First-principles data

crystal & symmetry & system & theory & remark & result & experiment \\
\hline
tetragonal zinc metaborate & I4/m, No. 87 & - & r2SCAN & - & harmonic mean of the directional hole effective masses 2.004 m_e & - \\
CoFe & C2/m & biaxially strained by -1.5% in the (001) plane & PBEsol & - & V/N 10 Å^3/atom & unstrained CoFe (Pm-3m): volume 11.66 Å³/atom (diffraction) \\
TaGe & Immm & - & PBEsol & - & average DOS within approximately ±0.2 eV of the Fermi level 0.245 states/eV per atom; mean carrier speed at the Fermi energy 3.870 10⁵ m/s; Voigt–Reuss–Hill shear modulus 79.93 GPa; E$_{Hill}$ 207.8 GPa; Poisson's ratio from the Hill-averaged bulk and shear moduli 0.300; longitudinal sound speed in the polycrystalline material 4.770 km s⁻¹ & - \\
TiV$_5$C$_4$ & P4/m & - & GFN1-xTB (tight binding) & - & single-crystal elastic constant C44 63.41 GPa; Poisson's ratio from the Hill-averaged bulk and shear moduli 0.342; longitudinal sound speed in the polycrystalline material 6.357 km s⁻¹; transverse acoustic velocity v$_T$ in polycrystalline form 3.116 km s⁻¹; θ$_D$ from the mean sound velocity 495.9 K & - \\
ZrSnSSe3 & - & sheet, +2% uniaxial strain in its plane, at right angles to a shortest lattice vector & HSE06 & doubtful & electron affinity χ 5.7 eV & - \\
δ-Pd$_2$Al$_3$ & - & - & HSE06 & - & average DOS within approximately ±0.2 eV of the Fermi level 0.199 states/eV per atom; Voigt–Reuss–Hill shear modulus 74.65 GPa; E$_{Hill}$ 189.9 GPa; single-crystal elastic constant C11 233.2 GPa; single-crystal elastic constant C12 92.27 GPa; single-crystal elastic constant C13 80.57 GPa & - \\
rock-salt InN & Fm-3m & -2.4% biaxial strain in the (001) plane & r2SCAN & - & lowest zone-center optical phonon frequency (negative if imaginary) 172.1 cm⁻¹ & - \\
Nb$_3$Ru & Pm-3n & -0.5% [111] uniaxial strain & PET-OMAD-S (machine-learned potential) & - & V/N 17 Å^3/atom & - \\